First-principles data

delafossite AgInO2 (R-3m), on the r2SCAN structure by PBE0 → calculated E_gap 2.3 eV [experimental value: band gap = 2.05 eV (3-layer polytype, powder, diffuse reflectance)]
Ag2KPS4 (I-42m, #121) by r2SCANh → calculated E_gap 2.3 eV [experimental value: band gap = 2.92 eV (powder, optical absorption edge)]
LuN (Fm-3m, #225), at the r2SCAN geometry by PBEsol-1/2 → calculated E_gap 1.9 eV [experimental value: band gap = 1.55 eV (rock-salt)]
chalcopyrite AgAlS2 (I-42d), on the r2SCAN structure by HSE06 hybrid DFT → calculated E_gap 3.1 eV [experimental value: band gap = 3.13 eV (chalcopyrite)]
B6BrK3O10 (R3m, #160) by HSEsol → calculated E_gap 6.6 eV
B1 ClLi, at the r2SCAN geometry by DD-RSH-CAM → calculated E_gap 9.7 eV [experimental value: band gap = 9.4 eV (NaCl structure)]
defect chalcopyrite ZnGa2Se4 (I-4), on the r2SCAN structure by HSE06 with spin-orbit coupling → calculated E_gap 2.4 eV [experimental value: band gap = 2.2 eV (defect chalcopyrite, 298 K, approximate)]
Ba3ClInS4 (I4/mcm, #140), at the r2SCAN+rVV10 geometry by G0W0 from HSE06 → calculated E_gap 4.8 eV
brucite H2MgO2 (P-3m1, #164) by r2SCANh → calculated E_gap 6.2 eV
trigonal I3Sb by AM05 (remark: it relaxed far from the starting structure) → calculated E_gap 2.2 eV [experimental value: band gap = 2.2 eV]
ClTl (Pm-3m, #221), at the r2SCAN+rVV10 geometry by r2SCAN0 → calculated E_gap 3.7 eV [experimental value: band gap = 3.2 eV (cubic)]
skutterudite CoSb3, at the r2SCAN geometry by HSE06 hybrid DFT → calculated E_gap 0.7 eV [experimental value: band gap = 0.04 eV (from Shubnikov-de Haas data, p-type)]